formula	space group	case	functional	mean atomic volume [Å³/atom]	expt.
BaRhAgAs2	I-4m2	+1.5% (001) biaxial strain	DFT-PBE	22.9	-
Te	P3121	-	PET-MAD-S 1.6+D3(BJ) (machine-learned potential)	34.9	volume 33.94 Å³/atom (diffraction)